Calculations on Mn2AlAs [P21] with r2SCAN yield a computed band gap Eg of 0.00 eV.
Calculations on the (11-20) surface of GaAl2As2P [P3m1] (5.9 Å film) with PBEsol yield a computed band gap Eg of 0.28 eV.
With r2SCAN, we obtain for Ga3Al2P5 [Cm] a computed band gap Eg of 1.88 eV.
Calculations on MgPb [P4/mmm] with PBEsol yield a computed band gap Eg of 0.00 eV.
With PBE, we obtain for the (0 0 1) facet of As₃Hg₂I [C2/c] (16.6 Å film) a computed band gap Eg of 0.00 eV.
With PBEsol, we obtain for the (112̄0) facet of calcium subnitride [R3̄m] (5.3 Å film) a computed band gap Eg of 0.00 eV.
Calculations on the (112̄0) facet of Al₄As₅Ga [R3m] (4.1 Å film) with PBE yield a computed band gap Eg of 1.85 eV.
With r2SCAN, we obtain for half-Heusler HfNiPb a computed band gap Eg of 0.34 eV.
With revPBE, we obtain for the (1 1 0) facet of Mo₃W [P4/mmm] (9.0 Å film) a computed band gap Eg of 0.00 eV.
Calculations on the (0 0 1) facet of CaMgO₄ [P2₁/c] (10.3 Å film) with PBEsol yield a computed band gap Eg of 3.07 eV.
Calculations on GeO₄Sn [Cmmm] with r2SCAN yield a computed band gap Eg of 1.77 eV.
With HSE06@PBE, we obtain for F₈Ge₃Sn [C2] a computed band gap Eg of 4.71 eV.
Calculations on a sheet of β-InSe [P63/mmc] (2 layers) with revPBE+D3 yield a computed band gap Eg of 1.17 eV. Measurements on InSe (P63/mmc) find a band gap of 1.34 eV (as the energy of the lowest free exciton, at 17 K, by optical absorption, on a single crystal).
Calculations on 4H-tin(IV) sulfide with r2SCAN+D3(BJ) yield a computed band gap Eg of 1.37 eV. Experimentally, it has a band gap of 2.22 eV (4-layer polytype, optical absorption).
With r2SCAN, we obtain for MoSi₆W₂ [C222] (remark: doubtful: so small a gap may close between the k-points) a computed band gap Eg of 0.02 eV.
Calculations on inverse perovskite InNTi₃ with HSE06 yield a computed band gap Eg of 0.00 eV.
Calculations on the (010) surface of BaAu2PbO4 [C2/m] (3.8 Å film) with r2SCAN yield a computed band gap Eg of 0.79 eV.
With r2SCAN, we obtain for the (1 0 0) facet of AlGaS₃ [C2/m] (22.7 Å film) a computed band gap Eg of 1.18 eV.
With HSE06, we obtain for hexagonal diamond Si [P63/mmc] a computed band gap Eg of 1.33 eV. Experimentally, it has a band gap of 1.2 eV (4-layer polytype, optical transmission).
With LDA, we obtain for the (100) surface of MnPBr [Pca21] (5.8 Å film) (remark: not the ground state) a computed band gap Eg of 0.00 eV.
With PBEsol, we obtain for a (110) slab of AgCdLi₂ (about 9 Å thick, with Cu for the outermost Ag) a computed band gap Eg of 0.00 eV.
With r2SCAN+rVV10, we obtain for a two-dimensional (2D) nanosheet of CrGeTe₃ [R3̄] (1 layer) a computed band gap Eg of 0.68 eV. In experiments on bulk CrGeTe3 (R-3), the band gap is 0.6 eV (indirect, approximate).
Calculations on yttrium orthotantalate [P2₁/c] with HSE06@PBE yield a computed band gap Eg of 4.65 eV. Experimentally, YTaO4 (phase not stated) has an optical gap of 5.1 eV (undoped, absorption and luminescence spectra).
Calculations on a (100) slab of zirconium oxide (about 9 Å thick) with LDA yield a computed band gap Eg of 2.98 eV.